Simulation summary

- trigonal MoN₄Si₂V [P3m1, no. 156]: DFT (PBEsol) near-Fermi-level density of states (DOS, window half-width ≈ 0.2 eV) 0.315 states/eV per atom
- laitakarite (Bi₄Se₃) [R3̄m, no. 166]: rVV10 (remark: without LO-TO splitting) highest-frequency Γ mode without LO–TO splitting 153 cm⁻¹
- InAl3S4 [P63mc]: HSE06+D3(BJ) mean atomic volume 21.9 A^3/atom
- L12 Rh₃V: PET-MAD-S 1.6 (machine-learned potential) mean atomic volume 13.4 A^3/atom [experiment: volume 13.55 Å³/atom (diffraction)]